[DFT (r2SCAN)] lead zirconate (Pbam): lattice parameter along the a axis = 5.916 Å, unit-cell parameter b = 11.83 Å, cell parameter along the c axis = 8.221 Å [measured: a = 5.884, b = 11.787, c = 8.231 Å (100 K, diffraction, on the paper's own axes)]
[DFT (PBEsol)] ZnKP(11-20) surface (P-6m2), 8.1 Å film: surface energy per unit area = 0.58 J/m^2
[rSCAN] In5P3As2 (C2), (100) surface, 18.8 Å film (remark: doubtful: it includes the strain energy of another functional's geometry): surface energy per unit area = 0.93 J/m^2
[DD-r²SCANH] CuSr₂F₆ (Cmce) (remark: doubtful): computed maximum gap around the Fermi energy = 10.35 eV